When rock-salt NiO is calculated with HSE06 (remark: doubtful), the calculated band gap is 0.00 eV. Experimentally, it has a band gap of 4.0 eV (NaCl type).
We ran r2SCAN on O2Si (No. 20) ((100)-plane biaxial strain: -3%) and found that its mean electron mass is 0.53 m_e. Measurements on O2Si (amorphous) find an electron mass of 0.5 m_e (film, tunnelling effective mass, thermally grown thin oxide, Fowler-Nordheim tunnelling).
When Ta2NbSi6 (C222) (-2% biaxial strain in the (001) plane) is calculated with r2SCAN, the density of states within about 0.2 eV of the Fermi level is 0.340 states/eV per atom, the energy relative to the unstrained cell is 16.63 meV/atom and the mean in-plane stress, positive in tension is -9.497 GPa.
We ran GFN1-xTB (tight binding) on ordered Mo0.5W0.5Se2 (No. 164) (+1.2% [11-20] uniaxial strain) and found that its hole mass (harmonic mean over directions) is 0.753 m_e, its energy relative to the unstrained cell is 1.252 meV/atom and its uniaxial stress, positive in tension is 1.700 GPa.
When ordered Ge0.5Si0.5P (No. 156) (at 2 GPa) is calculated with rVV10, the lattice constant a is 3.586 Å, the lattice constant c is 8.054 Å, the density is 3.012 g/cm³, the mean distance to the nearest neighbour is 2.307 Å, the shortest distance from P to its first shell of neighbours is 2.264 Å and the longest distance from P to its first shell of neighbours is 2.404 Å.
When ordered Na0.5Li0.5S (No. 194) ((0001)-plane biaxial strain: +0.75%) is calculated with PBE, the calculated band gap is 0.94 eV.
When CaP2Zn2 (No. 164) is calculated with LDA, the mean electron mass is 0.32 m_e.
We ran HSE06@PBE on AlGa2P3 (No. 119) ((001)-plane biaxial strain: -0.75%) and found that its calculated smallest direct gap is 2.561 eV.
We ran B3LYP on CrO6RbV (No. 74) and found that its calculated band gap is 1.94 eV.
We ran PET-OMat-S (machine-learned potential) on O3SnZn (No. 12) (+1% [010] uniaxial strain) and found that its volume is 12.8 Å³/atom.
When Al3As2P (No. 156) (keeping the Ga3PAs2 lattice) is calculated with PBEsol, the calculated band gap is 1.23 eV.
When GaAlAsSb (P3m1) (-1% biaxial strain in the (0001) plane) is calculated with rSCAN, the energy relative to the unstrained cell is 2.490 meV/atom and the mean in-plane stress, positive in tension is -1.452 GPa.
When ordered HgSe0.5Te0.5 (No. 12) is calculated with LDA, the density of states within about 0.2 eV of the Fermi level is 0.456 states/eV per atom.
When WTiS2Se2 (P3m1) (at 6 GPa) is calculated with GFN1-xTB (tight binding), the volume is 16.0 Å³/atom.
We ran PBE+U on EuNi2Cd9 (P6/mmm) and found that its energy of formation is -0.09 eV/atom.
When AlH4Li (No. 215) ((110)-plane biaxial strain: -0.75%) is calculated with PBE, the volume is 11.1 Å³/atom. In the lab, unstrained AlH4Li (P21/c) shows a volume of 11.47 Å³/atom (diffraction).
We ran PBE on a sheet of InGaNb2S4Se4 (remark: doubtful) and found that its electron affinity is 5.29 eV.
We ran GLLB-SC on CGe (No. 166) (at 4.5 GPa) and found that its mean electron mass is 0.33 m_e.
We ran PBEsol on ordered InAl0.5Ga0.5Se3 (No. 1) and found that its calculated smallest direct gap is 0.772 eV.
We ran rVV10 on ordered W0.25Mo0.75Se0.5Te1.5 (No. 156) (-1.5% [0001] uniaxial strain) and found that its mean transverse strain is 0.148 %.
We ran PET-OMat-S (machine-learned potential) on In2LiRu (No. 225) and found that its lowest optical phonon at the zone centre (negative if imaginary) is 134.8 cm⁻¹.
When CN2Ta3 (No. 38) (ε = +2.25% along [010], all other strain components zero) is calculated with rev-vdW-DF2, the density of states within about 0.4 eV of the Fermi level is 0.235 states/eV per atom.
When In2GaAlN4 (P1) (P1 order with 56% unlike pairs) is calculated with PET-OMat-S+D3(BJ) (machine-learned potential), the energy relative to the Cm order is 0.359 meV/atom.
We ran LDA on Hf2ZrNbO8 (P-4m2) (remark: doubtful: the average over energy may be far from the value at the Fermi level itself, and can even change the other way) and found that its density of states within about 0.4 eV of the Fermi level is 0.259 states/eV per atom.